First-principles data

hcp cadmium metal in P6₃/mmc, #194
functional: SevenNet-l3i5 (machine-learned potential)
volume per atom: 23 Å3/atom
observed: volume = 21.59 Å³/atom (diffraction)

ordered AlSe₀.₅S₀.₅ in R3m, #160, +1.2% equibiaxial strain in (0001)
functional: r2SCAN+rVV10
strain energy E_s: 2.699 meV/atom
average in-plane stress (σ_xx + σ_yy)/2 (tensile > 0): 1.566 GPa

K2AuF4 in C2/m, started as P2/c
functional: GGA-PBE
formation energy: -1.9 eV per atom

Pb2CGe in R3m
functional: PBE+D3
near-Fermi-level density of states (DOS, window half-width ≈ 0.2 eV): 0.386 states/eV per atom
average Fermi velocity: 9.097 10⁵ m/s

ZrSnS₄ in P-3m1, #164
functional: DFT-LDA
volume per atom: 21 Å3/atom

SnMoS₄ in P-6m2, #187
functional: rVV10
volume per atom: 21 Å3/atom

In4Ga3AlN8 in Pm
functional: GFN1-xTB (tight binding)
volume per atom: 15 Å3/atom

Zn₃S₂Se in P3m1, #156
functional: rSCAN
directionally averaged hole effective mass (harmonic mean): 0.368 mₑ

NaF (sodium fluoride) in Fm-3m, #225, using the AgF cell parameters
functional: GGA-PBE
theoretical band gap: 5.5 eV
observed: unstrained NaF (Fm-3m): band gap = 11.5 eV

KCu7O4 in C2/m
functional: PBE+D4
remark: doubtful: it includes the strain energy of another functional's geometry
formation energy: -0.4 eV per atom

MoRuSi in F-43m, #216
functional: optB88-vdW
lowest zone-center optical phonon frequency (negative if imaginary): 224.3 cm-1

ordered HgSe₀.₅Te₀.₅ in R-3m, #166
functional: DFT-LDA
near-Fermi-level density of states (DOS, window half-width ≈ 0.2 eV): 0.574 states/eV per atom
average Fermi velocity: 6.696 10⁵ m/s

2H-tungsten diselenide in P6₃/mmc, #194, -2.4% equibiaxial strain in (0001)
functional: PBE+D3(BJ)
strain energy E_s: 17.59 meV/atom
average in-plane stress (σ_xx + σ_yy)/2 (tensile > 0): -6.170 GPa

ordered AlAs₀.₅Sb₀.₅ in P3m1, #156
functional: GW (G0W0 from LDA)
theoretical lowest direct band-gap energy E_dir: 0.576 eV

ZrSnSSe3 in P3m1, -1% biaxial strain in the (0001) plane
functional: CHGNet 0.3.0+D3(BJ) (machine-learned potential)
volume per atom: 24 Å3/atom

ordered Zr₀.₅Hf₀.₅O₂ in P-4m2, #115, ε_[110] = +3.6%, uniaxial
functional: LDA (VWN)
theoretical band gap: 3.8 eV

CuHfN₂ in P3m1, #156, ε_[0001] = -3%, uniaxial
functional: GGA-PBE
volume per atom: 12 Å3/atom

AsGaS₂Te in Imm2, #44
functional: DFT-LDA
remark: doubtful: it includes the strain energy of another functional's geometry
formation energy: -0.2 eV per atom

Zn₄SnS₆ in Cc, #9
functional: r²SCAN
theoretical lowest direct band-gap energy E_dir: 1.709 eV

YScGaN₃ in P3m1, #156, using the YScInN₃ cell parameters
functional: GW (G0W0 from PBE)
theoretical lowest direct band-gap energy E_dir: 2.495 eV

GdWO4Cl in C2/m
functional: PBE+U
maximum site-projected spin moment: 6.840 μ_B

ordered In₀.₂₅Ga₀.₅Sc₀.₂₅N in P3m1, #156, ε_[0001] = +1%, uniaxial
functional: GGA-PBEsol
average lateral strain: -0.265 %

Na4CuO3 in Cc
functional: r2SCAN+D3(BJ)
maximum site-projected spin moment: 0.518 μ_B

3C-germanium carbide
functional: PET-OMat-S (machine-learned potential)
remark: doubtful: it includes the strain energy of another functional's geometry
formation energy: 0.4 eV per atom

Na₂HCl in R-3m, #166, +1% equibiaxial strain in (0001)
functional: HSE06@PBE
theoretical band gap: 5.0 eV

TiV2NbO8 in Cmmm
functional: DFT-LDA
near-Fermi-level density of states (DOS, window half-width ≈ 0.4 eV): 0.468 states/eV per atom
spin polarization ratio near the Fermi energy: 82.33 %
maximum site-projected spin moment: 1.255 μ_B

Pb₂BiVO₆ in Amm2, #38
functional: GGA-PBEsol
formation energy: -1.6 eV per atom

Pb2BiTaO6 in Amm2
functional: GGA-PBE
CBM effective mass: 0.53 mₑ

ordered Zr₀.₇₅Ti₀.₂₅Si in Pm, #6, ε_[010] = -3%, uniaxial
functional: r²SCAN
first-shell Si bond distance (max.): 2.992 Å
average lateral strain: 0.903 %

SnPb₇ in Pmm2, #25, at 2 GPa
functional: GGA-PBEsol
near-Fermi-level density of states (DOS, window half-width ≈ 0.2 eV): 0.223 states/eV per atom

Na2TeO3 in Pma2, +1.5% uniaxial strain along [100], other dimensions held
functional: GGA-PBE
CBM effective mass: 1.02 mₑ

Mg₄CdHgO₆ in P2/m, #10
functional: PET-OMat-S (machine-learned potential)
volume per atom: 11 Å3/atom